Simulation summary

* stannite-type Cu<sub>2</sub>ZnSiTe<sub>4</sub>: AM05 computed maximum gap around the Fermi energy 0.284 eV, computed energy gap between occupied and unoccupied states 0.284 eV [experiment: band gap = 1.47 eV (tetragonal)]
* HfTi<sub>4</sub>C<sub>2</sub>N<sub>3</sub>(0 0 1) slab in C2/m, thickness t = 14.5 Å: GGA-PBEsol vacuum work function 3.84 eV
* Sn6Te3Se2 in C2/m: HSE (remark: doubtful: it includes the strain energy of another functional's geometry) E<sub>mix</sub> (ref. Sn<sub>6</sub>Se<sub>5</sub> and Sn<sub>6</sub>Te<sub>5</sub>, both C2/m) -6.958 meV/atom
* Ta2WMoP4 in P-6m2, (11-20) surface, 6.5 Å film: HSE density of states N(E) averaged over approximately E<sub>F</sub> ± 0.2 eV 0.646 states/eV per atom
* TlCl (thallium chloride) in Fm-3m, (1 1 0)-oriented surface, thickness t = 11.2 Å: sX-LDA (remark: doubtful: it includes the strain energy of another functional's geometry) γ<sub>surf</sub> 0.24 J m⁻²
* Ba<sub>6</sub>PdAg<sub>5</sub> in C2/m: vdW-DF2 density of states N(E) averaged over approximately E<sub>F</sub> ± 0.4 eV 0.825 states/eV per atom
* Heusler MgNi<sub>2</sub>In(1 1 0) slab, thickness t = 8.6 Å: LDA vacuum work function 4.22 eV
* Ta<sub>2</sub>V<sub>2</sub>C<sub>3</sub>(0 0 1) slab in C2/m, thickness t = 5.0 Å: r2SCAN+SOC density of states N(E) averaged over approximately E<sub>F</sub> ± 0.2 eV 0.497 states/eV per atom
* ThFe4P12 in Im-3, neutral Li interstitial, 34-atom cell, from the pure elements: HSE (remark: doubtful: it includes the strain energy of another functional's geometry) formation enthalpy 2.00 eV
* MgPt3 in Cmmm: HSE density of states N(E) averaged over approximately E<sub>F</sub> ± 0.4 eV 0.530 states/eV per atom, polycrystalline shear modulus in the Voigt-Reuss-Hill approximation 77.81 GPa, E<sub>VRH</sub> 207.3 GPa, Hill-averaged Poisson ratio 0.332
* Ni7Sn in Fm-3m, neutral Ni-on-Sn antisite, 32-atom cell: r2SCAN+rVV10 density of states N(E) averaged over approximately E<sub>F</sub> ± 0.4 eV 1.024 states/eV per atom, spin polarization around the Fermi energy -66.48 %, total spin moment m<sub>s</sub> of the cell 18.18 Bohr magnetons, largest local magnetic moment (spin contribution) 0.939 Bohr magnetons
* CaSiN<sub>2</sub> (calcium silicon nitride) in I-42d, (1 1 0)-oriented surface, thickness t = 3.7 Å: HSEsol computed band gap E<sub>g</sub> 3.23 eV [experiment: bulk CaSiN2 (Pbca): optical gap = 4.5 eV (at an unstated temperature, by diffuse reflectance)]
* V<sub>4</sub>Ru<sub>8</sub>GaSi<sub>3</sub> in Pmmm: r²SCAN cell volume per atom 13.0 Å3/atom
* CuIrS<sub>2</sub>(11-20) slab in R-3m, thickness t = 3.6 Å: r²SCAN mean distance to the closest neighbouring atom 2.179 Å, slab thickness between the outermost nuclei 1.883 Å, shortest interatomic distance 2.150 Å
* Sr<sub>2</sub>Bi<sub>2</sub>O<sub>2</sub>Te<sub>3</sub>(0 1 0) slab in C2/m, thickness t = 8.5 Å: HSE computed min. direct gap 1.558 eV
* Hf<sub>4</sub>SnC<sub>2</sub>Se(11-20) slab in P-6m2, thickness t = 8.4 Å: optPBE-vdW density of states N(E) averaged over approximately E<sub>F</sub> ± 0.2 eV 0.463 states/eV per atom
* Co6ZrSi4 in P-6m2, neutral H interstitial, 33-atom cell, from the pure elements: HSE (remark: doubtful: it includes the strain energy of another functional's geometry) formation enthalpy 0.56 eV
* InMnI3, (110) film, about 8 Å thick (on the ordered crystal's own axes), with Cl for the outermost I: PBEsol+DMFT computed band gap E<sub>g</sub> 3.31 eV
* CaLaSi<sub>2</sub>, slab model of the (001) surface, ca. 13 Å thick, in the ordered crystal's own setting, outermost Si sites occupied by Ga: GGA-PBEsol mean distance to the closest neighbouring atom 2.766 Å, geometric thickness (center to center of the outermost atoms) 12.34 Å, nearest-neighbour separation between a substitutional atom and the host film 2.536 Å
* HfN, (11-20) film, about 8 Å thick, with Zr for the outermost Hf: r²SCAN vacuum work function 3.37 eV
* Sc5ZrN6 in C2/m, (010) surface, 4.8 Å film: HSE density of states N(E) averaged over approximately E<sub>F</sub> ± 0.2 eV 0.182 states/eV per atom
* 1T-palladium diselenide: HSE12s density of states N(E) averaged over approximately E<sub>F</sub> ± 0.4 eV 0.301 states/eV per atom
* Y<sub>2</sub>Pt<sub>3</sub>Pd<sub>3</sub> in Pmmm, silver at the platinum position (site 3 of 3), 1/12 substitution: r²SCAN substitutional energy 0.70 eV
* Ru<sub>4</sub>FeGa<sub>5</sub>(1 1 0) slab in P4/mmm, thickness t = 4.2 Å: GGA-PBEsol magnetization M 0.47 Bohr magnetons per atom
* ordered AgCl<sub>0.5</sub>Br<sub>0.5</sub> in Fmm2: r²SCAN cell volume per atom 31.4 Å3/atom
* ZrHg in P4/mmm, titanium at the zirconium position, 1/16 substitution: GGA-PBEsol largest local magnetic moment (spin contribution) 0.781 Bohr magnetons
* chalcopyrite magnesium silicon arsenide in I-42d, scandium at the magnesium position, 1/16 substitution: RS-DDH (remark: doubtful: the k-mesh, or the interpolation on it, may be too coarse) computed maximum gap around the Fermi energy 1.380 eV, largest local magnetic moment (spin contribution) 0.042 Bohr magnetons [experiment: undoped MgSiAs2 (I-42d): band gap = 1.83 eV]
* NbPtGe in P-6m2: GGA-PBEsol stiffness matrix element C13 145.9 GPa, stiffness matrix element C33 264.5 GPa, stiffness matrix element C44 84.46 GPa, Hill-averaged Poisson ratio 0.355, aggregate compressional wave velocity V<sub>P</sub> 4.891 km s⁻¹, shear sound speed (polycrystalline) 2.322 km s⁻¹
* HfMoO<sub>4</sub>(1 1 0) slab in I4<sub>1</sub>/amd, thickness t = 3.5 Å: r2SCAN+D3(BJ)-ATM magnetization M 0.33 Bohr magnetons per atom
* Sc<sub>4</sub>RhAu<sub>2</sub>Ag(11-20) slab in R-3m, thickness t = 4.7 Å: r²SCAN vacuum work function 3.46 eV
* Sc<sub>7</sub>Cl<sub>12</sub> in R-3, aluminum at the scandium position (6-fold site), 1/14 substitution: SCAN (remark: doubtful: it includes the strain energy of another functional's geometry) substitutional energy 3.21 eV
* LaNiAgSi<sub>2</sub> in P4/nmm, neutral lanthanum vacancy, 30-atom host supercell: r²SCAN avg. 1NN radial relaxation around the defect (+ outward, − inward) -0.051 Å, maximum atomic displacement in the host lattice 0.178 Å